DFT results

cubic ZnSe
functional: HSE06@PBE
calculated minimum direct band gap: 2.559 eV
experiment: band gap 2.58 eV (298 K, direct)

Zn5Mg3O8 (Cm)
functional: LDA
calculated minimum direct band gap: 1.387 eV

TaBiO4 (Cmmm), on the lattice of BiVO4
functional: HSEsol
calculated minimum direct band gap: 2.152 eV
experiment: unstrained TaBiO4 (P-1): band gap 3.06 eV (powder, UV-vis diffuse reflectance)

SnAl2Ga2O8 (C2/m)
functional: HSE06@PBE
calculated minimum direct band gap: 4.840 eV